Simulation summary

CaCl2, (001) thin film, approximately 10 Å thick, with Ba on the outermost Ca sites by DFT (PBEsol) => calculated direct band gap 4.212 eV
trigonal Ge2Sb2Se5 (space group P-3m1), nanosheet, 2-layer stack by HSE06@PBE => calculated direct band gap 0.547 eV
rhombohedral MgZnO2 (space group R3m), (11-20) surface plane, 9.7 Å thin film by DFT (PBE) => calculated direct band gap 2.023 eV [measured: MgZnO2 (alloy, P63mc): band gap = 4.5 eV (film)]
orthorhombic SiSn (space group Pmma), (1 0 0) surface plane, 16.6-Å-thick slab passivated with hydrogen by HSE06 hybrid DFT => calculated direct band gap 1.413 eV
Sc4Se3Te3 (space group P2/m) by PBE+D3(BJ) => calculated direct band gap 0.443 eV
HfSSe (space group P3m1), sheet, 2 layers by vdW-DF-cx => calculated direct band gap 1.429 eV
Ga2SeS (space group R3m), sheet, 3 layers by DFT-LDA => calculated direct band gap 1.218 eV
Si-XII, (11-20) surface plane, 11.7-Å-thick slab passivated with hydrogen by HSE06 hybrid DFT => calculated direct band gap 1.155 eV [measured: bulk Si (diamond, Fd-3m): smallest direct gap = 3.4 eV (approximate)]
monoclinic Te5Se (space group C2) by GLLB-SC => calculated direct band gap 0.604 eV
rhombohedral Cd2SeTe (space group R3m), (11-20) surface plane, 8.9 Å thin film by DFT (PBEsol) => calculated direct band gap 1.307 eV
hexagonal SnGe (space group P-6m2), (0001) surface plane, 7.2-Å-thick slab passivated with hydrogen by DFT-LDA (remark: doubtful: the gap is so narrow that the bands may be crossed or inverted) => calculated direct band gap 0.110 eV
LaOI (space group P4/nmm) by HSE06@PBE => calculated direct band gap 5.167 eV [measured: band gap = 4.82 eV (powder, diffuse reflectance)]
Mo2S3Se (space group Cm), sheet, 1 layer by HSE06@PBE => calculated direct band gap 2.235 eV
ZnSiN2 (space group R-3m), (11-20) surface, 5.6 Å film by DFT-LDA => calculated direct band gap 1.315 eV
wurtzite GaN, (10-10) surface plane, 13.9 Å thin film by HSE06@PBE => calculated direct band gap 2.681 eV [measured: bulk GaN (wurtzite, P63mc): band gap = 3.42 eV]
Zr2PtNiSn2 (space group R3m), (11-20) surface, 4.4 Å film by DFT (PBE) => calculated direct band gap 0.310 eV
monoclinic SnMgO2 (space group P21/m), (0 1 0) surface plane, 7.0 Å thin film by r2SCAN meta-GGA => calculated direct band gap 2.117 eV
rhombohedral CdBe4S3Se2 (space group R3m), (11-20) surface plane, 7.2 Å thin film by HSE06 hybrid DFT => calculated direct band gap 3.680 eV
β-GaTe, nanosheet, 1 ML by r2SCAN+D3(BJ) => calculated direct band gap 2.400 eV [measured: GaTe (P63/mmc): smallest direct gap = 1.45 eV (film, optical transmission)]
monoclinic BiSbTe3 (space group P21/m), nanosheet, 1 ML by PBE+D3(BJ) => calculated direct band gap 1.066 eV
cubic C (space group Fd-3m) by DFT (PBE) => calculated direct band gap 5.626 eV [measured: smallest direct gap = 7.3 eV (diamond, 298 K)]
GeBi2SeTe3 (space group R3m), sheet, 1 layer by DFT (PBEsol) (remark: doubtful: the gap is so narrow that the bands may be crossed or inverted) => calculated direct band gap 0.453 eV
wurtzite AlN (space group P63mc), (10-10) surface, 13.5 Å film by TPSS => calculated direct band gap 2.899 eV [measured: bulk AlN (2H, P63mc): band gap = 6.2 eV (300 K)]
NaBaP (space group P-62m), (10-10) surface, 13.6 Å film by HSE06@PBE => calculated direct band gap 1.192 eV
9R-ZnS (space group R3m), (11-20) surface plane, 5.8 Å thin film by DFT-LDA => calculated direct band gap 2.696 eV [measured: bulk ZnS (zincblende, F-43m): band gap = 3.66 eV (300 K)]
alpha-quartz SiO2 (space group P3221), (0001) surface, 9.1 Å film by r2SCAN0+D4 => calculated direct band gap 6.666 eV [measured: bulk SiO2 (P42/mnm): optical gap = 8.75 eV (single crystal, 290 K, optical absorption threshold)]
rutile SnO2 (space group P42/mnm) by HSE06@PBE => calculated direct band gap 2.752 eV [measured: band gap = 3.7 eV (rutile, 0 K)]
monoclinic ThTe2I2 (space group C2/m), nanosheet, 1 ML by HSE06 hybrid DFT => calculated direct band gap 2.267 eV
monoclinic CaV2O6 (space group C2/m), (1 1 0) surface plane, 10.3 Å thin film by DFT (PBE) => calculated direct band gap 2.563 eV
tetragonal MgTa2O6 (space group P42/mnm), (0 0 1) surface plane, 4.6 Å thin film by HSE06@PBE => calculated direct band gap 3.660 eV [measured: bulk MgTa2O6 (P42/mnm): band gap = 4.28 eV (absorption edge in optical transmission)]
LaLuO3 (space group P3m1), (11-20) surface, 7.5 Å film by HSE06@PBE => calculated direct band gap 4.647 eV [measured: LaLuO3 (Pnma): optical gap = 5.6 eV (at an unstated temperature, on a single crystal)]
Hg4ZnSe5 (space group R3m), (11-20) surface, 6.4 Å film by LAK => calculated direct band gap 1.201 eV